Calculated properties

Compound  Symmetry  System  Theory  Result  experiment
rock-salt stannous selenide  -  -  SCAN  G_H 32.13 GPa; polycrystalline Young's modulus (Hill) 80.40 GPa; elastic stiffness c11 138.3 GPa; elastic stiffness c12 11.63 GPa; elastic stiffness c44 19.65 GPa; Poisson's ratio from the Hill-averaged bulk and shear moduli 0.251  SnSe (Pnma): shear modulus 9.7 GPa (ultrasonic pulse echo), Young's modulus 26.4 GPa (ultrasonic pulse echo), Poisson's ratio 0.37 (ultrasonic pulse echo)
SiSn  P3m1  -  GGA-PBEsol  G_H 35.92 GPa; polycrystalline Young's modulus (Hill) 90.21 GPa; elastic stiffness c11 113.8 GPa; elastic stiffness c12 39.64 GPa; elastic stiffness c13 28.15 GPa; elastic stiffness c33 134.7 GPa  -
scandium(III) nitride (ScN)  P63/mmc  starting prototype: NiAs  GGA-PBE  G_H 120.6 GPa; polycrystalline Young's modulus (Hill) 297.4 GPa; energy relative to the rock-salt phase 335.4 meV/atom; Poisson's ratio from the Hill-averaged bulk and shear moduli 0.232; aggregate compressional wave velocity V_P 9.176 km s⁻¹; transverse wave speed c_T in a polycrystalline solid 5.418 km s⁻¹  -
BN  P-6m2  -  rVV10  G_H 92.96 GPa; polycrystalline Young's modulus (Hill) 227.2 GPa; elastic stiffness c11 865.0 GPa; elastic stiffness c12 190.7 GPa; elastic stiffness c13 -0.97 GPa  BN (cubic, F-43m): shear modulus 405 GPa (polycrystal, 298 K, binderless sintered, grain size 2-12 um); BN (α, P63/mmc): Young's modulus 33.73 GPa (ceramic, 298 K, hot-pressed, perpendicular to pressing direction)
Pd2Co3Si10  R-3m  -  PET-OMat-S (machine-learned potential)  G_H 44.07 GPa; polycrystalline Young's modulus (Hill) 119.3 GPa; elastic stiffness c11 206.0 GPa; elastic stiffness c12 97.84 GPa; elastic stiffness c13 111.3 GPa; elastic stiffness c33 170.0 GPa  -
Bi2Mg2Ba  P-3m1  -  LDA  G_H 24.75 GPa; polycrystalline Young's modulus (Hill) 61.54 GPa; elastic stiffness c11 73.95 GPa; elastic stiffness c12 24.23 GPa; elastic stiffness c13 24.47 GPa  -
NiTaHf2Si4  Pm  -  MACE-MPA-0 (machine-learned potential)  G_H 60.20 GPa; polycrystalline Young's modulus (Hill) 160.9 GPa; Poisson's ratio from the Hill-averaged bulk and shear moduli 0.336; aggregate compressional wave velocity V_P 5.052 km s⁻¹; transverse wave speed c_T in a polycrystalline solid 2.508 km s⁻¹; Θ_D (elastic) 337.0 K  -
HgZn2S2Se  P3m1  -  MACE-MPA-0 (machine-learned potential)  G_H 20.55 GPa; polycrystalline Young's modulus (Hill) 54.72 GPa; elastic stiffness c11 81.90 GPa; elastic stiffness c12 33.46 GPa; elastic stiffness c13 38.01 GPa; elastic stiffness c33 110.6 GPa  -
cubic SrTiO3  Pm-3m  -  PET-MAD-S 1.6+D3(BJ) (machine-learned potential)  G_H 118.0 GPa; polycrystalline Young's modulus (Hill) 290.3 GPa; elastic stiffness c11 341.7 GPa; elastic stiffness c12 98.09 GPa; elastic stiffness c44 115.5 GPa  shear modulus 116.8 GPa, Young's modulus 285 GPa, C11 318.1 GPa (cubic, single crystal), C12 100.64 GPa (cubic, single crystal, 298 K), C44 121.5 GPa (single crystal, 300 K)
CoIr2PtSi4  Pm  -  SevenNet-0 (machine-learned potential)  G_H 47.56 GPa; polycrystalline Young's modulus (Hill) 130.6 GPa  -
CrSiO4  Cmmm  -  MACE-MPA-0 (machine-learned potential)  G_H 118.9 GPa; polycrystalline Young's modulus (Hill) 304.5 GPa  -
InLuSi2O7  C2  -  MACE-MPA-0 (machine-learned potential)  G_H 65.25 GPa; polycrystalline Young's modulus (Hill) 170.5 GPa; Poisson's ratio from the Hill-averaged bulk and shear moduli 0.306; aggregate compressional wave velocity V_P 6.523 km s⁻¹; transverse wave speed c_T in a polycrystalline solid 3.446 km s⁻¹; Θ_D (elastic) 493.1 K  -
Cd4Se3Te  P3m1  -  Stillinger-Weber (force field)  G_H 26.88 GPa; polycrystalline Young's modulus (Hill) 68.29 GPa; elastic stiffness c11 85.26 GPa; elastic stiffness c12 32.15 GPa; elastic stiffness c13 29.40 GPa; elastic stiffness c33 93.30 GPa  -
zinc-blende gallium(III) antimonide  F-43m  -  MS2  G_H 33.05 GPa; polycrystalline Young's modulus (Hill) 82.58 GPa; elastic stiffness c11 85.99 GPa; elastic stiffness c12 39.39 GPa; elastic stiffness c44 41.77 GPa  shear modulus 34.2 GPa (isotropic average of measured elastic constants), Young's modulus 76 GPa (sphalerite), C11 88.5 GPa (ZnS type, single crystal, adiabatic), C12 40.2 GPa, C44 43.3 GPa (zincblende, single crystal)
elemental sulfur (S)  P3221  -  GGA-PBE  G_H 3.70 GPa; polycrystalline Young's modulus (Hill) 9.27 GPa; elastic stiffness c11 1.72 GPa; elastic stiffness c12 0.61 GPa; elastic stiffness c13 1.03 GPa  S (Fddd): Young's modulus 19.5 GPa; S (amorphous, glassy): shear modulus 2.1 GPa (273 K)
NiAs2O6  P-31m  -  GGA-PBEsol  G_H 90.60 GPa; polycrystalline Young's modulus (Hill) 231.1 GPa; elastic stiffness c11 380.1 GPa; elastic stiffness c12 159.8 GPa; elastic stiffness c13 80.88 GPa; elastic stiffness c33 224.7 GPa  -